Calculations on an ultrathin sheet of MoSTe (uniaxially strained by +2% along a shortest lattice vector, transverse dimensions unchanged) with PBEsol (remark: doubtful) yield a valence band maximum below the vacuum level of 5.7 eV.
With PET-MAD-S 1.6 (machine-learned potential), we obtain for tetragonal Pb3Ca2Si3 [P-4m2] a lowest q = 0 optical phonon frequency ν_opt (minus sign if imaginary) of -143.2 cm-1.
Calculations on orthorhombic SnTiO4 [Pnc2] (-2.4% [010] uniaxial strain) with PBE (remark: without LO-TO splitting) yield an ω_max(Γ) of 761 cm-1.
With vdW-DF-cx, we obtain for MgZnSe2 [R-3m] a conduction-band effective mass of 0.22 m₀.
With PBE+D3, we obtain for zinc blende boron phosphide (-1% [111] uniaxial strain) a volume per atom of 12 Å3/atom. Experiment gives unstrained BP (F-43m) a volume of 11.68 Å³/atom (diffraction).
With PBEsol, we obtain for rhombohedral ZrCdAu6Se6 [R3] a compression modulus of 17 GPa.
Calculations on orthorhombic TiZrBa2O6 [Amm2] ((100) biaxial strain, ε = +2%) with PET-MAD-S 1.6+D3(BJ) (machine-learned potential) yield a volume per atom of 14 Å3/atom.
Calculations on orthorhombic bismuth trifluoride (BiF3) [Pnma] ((001) biaxial strain, ε = -1.5%) with PBE yield a volume per atom of 15 Å3/atom. Experiment gives unstrained BiF3 (Fm-3m) a volume of 12.10 Å³/atom (295 K, diffraction).